Computed values

* Sr<sub>2</sub>IrSi (space group Pnma, #62): r2SCAN enthalpy of formation -0.6 eV/atom
* yttrium gold telluride (Y5AuTe4) (space group P-1): r2SCAN enthalpy of formation -1.5 eV/atom
* GdScS3 (space group Pnma): r2SCAN enthalpy of formation -2.3 eV/atom
* BaTe<sub>2</sub>O<sub>6</sub> (space group Cmcm, #63): r2SCAN enthalpy of formation -1.7 eV/atom
* Ti<sub>2</sub>AlB<sub>2</sub> (space group Cmmm, #65): r2SCAN enthalpy of formation -0.8 eV/atom
* Dy<sub>3</sub>Ni<sub>4</sub>Sn<sub>4</sub> (space group Immm, #71): r2SCAN enthalpy of formation -0.6 eV/atom
* FeSi-type osmium monosilicide (space group P2<sub>1</sub>3, #198): r²SCAN+rVV10 enthalpy of formation -0.4 eV/atom [measured: formation enthalpy = -65.2 kJ/mol (298 K)]
* Sb<sub>2</sub>Te<sub>2</sub>S (space group R-3m, #166): r²SCAN+D4 enthalpy of formation -0.2 eV/atom
* Ca<sub>2</sub>ZrTiGe<sub>2</sub>O<sub>10</sub> (space group P-1, #2): r2SCAN enthalpy of formation -2.9 eV/atom
* Hf2TaAlC2 (space group P63/mmc): r2SCAN enthalpy of formation -0.8 eV/atom
* BaTe<sub>2</sub>S (space group P-42<sub>1</sub>m, #113): r²SCAN+rVV10 enthalpy of formation -1.0 eV/atom
* ordered In0.5Ga0.5AlO3 (space group C2/c): r²SCAN+rVV10 enthalpy of formation -2.6 eV/atom
* rock-salt scandium monocarbide: r2SCAN enthalpy of formation -0.2 eV/atom
* LiTaTeO<sub>6</sub> (space group R3, #146): r²SCAN+rVV10 enthalpy of formation -2.1 eV/atom
* WSi (space group P4/nmm, #129): r2SCAN enthalpy of formation -0.2 eV/atom
* MgGeAs2 (space group I-42d): r2SCAN enthalpy of formation -0.4 eV/atom
* LaZnPO (space group P4/nmm): HSE06 enthalpy of formation -2.0 eV/atom
* Mg<sub>2</sub>As<sub>2</sub>O<sub>7</sub> (magnesium diarsenate) (space group C2, #5): r2SCAN enthalpy of formation -2.0 eV/atom
* Cs<sub>8</sub>Hg<sub>7</sub>RhH<sub>8</sub>F<sub>48</sub> (space group Cm, #8): r2SCAN enthalpy of formation -1.8 eV/atom
* Sr<sub>2</sub>La<sub>2</sub>O<sub>5</sub> (space group Cc, #9): HSE06 enthalpy of formation -3.1 eV/atom
* AuCu3-type YSn3 (space group Pm-3m): r²SCAN+rVV10 enthalpy of formation -0.5 eV/atom [measured: formation enthalpy = -209.2 kJ/mol (calorimetry)]
* MgHg<sub>2</sub>CdTe<sub>4</sub> (space group I-4, #82): r²SCAN+rVV10 enthalpy of formation -0.5 eV/atom
* Sr<sub>3</sub>Ni<sub>4</sub>Ge<sub>4</sub> (space group Immm, #71): r2SCAN enthalpy of formation -0.5 eV/atom
* MnSi15(CN2)8N16 (space group P1): r2SCAN enthalpy of formation -0.7 eV/atom